Computed values

Ag2HgF6 in P-1, #2; r2SCAN+rVV10; atomic volume 14.3 Å³ per atom
Mg4Ag5Al in P4/mmm, #123; r2SCAN; atomic volume 17.6 Å³ per atom
PtCu3Zn4 in Pmma; r2SCAN; atomic volume 13.0 Å³ per atom
BaPdGe2 in Cmcm; r2SCAN; atomic volume 23.6 Å³ per atom
CoRhIO6 in P-31c, #163; r2SCAN; atomic volume 11.0 Å³ per atom
Zr2Co2Ga in Immm, #71; r2SCAN; atomic volume 16.0 Å³ per atom
Y4RuPd in C2/c; r2SCAN; atomic volume 25.6 Å³ per atom
La6NiIr3 in P21/m; r2SCAN; atomic volume 29.0 Å³ per atom
Sc5O in C2/c, #15; r2SCAN; atomic volume 20.4 Å³ per atom
V3InC in Cmcm, #63; r2SCAN; atomic volume 13.7 Å³ per atom
CuNbO3 in P-1, #2; r2SCAN; atomic volume 12.5 Å³ per atom [experiment: CuNbO3 (C2/m): volume = 13.54 Å³/atom (diffraction)]
ErY3S6 in R-3, #148; r2SCAN+rVV10; atomic volume 25.3 Å³ per atom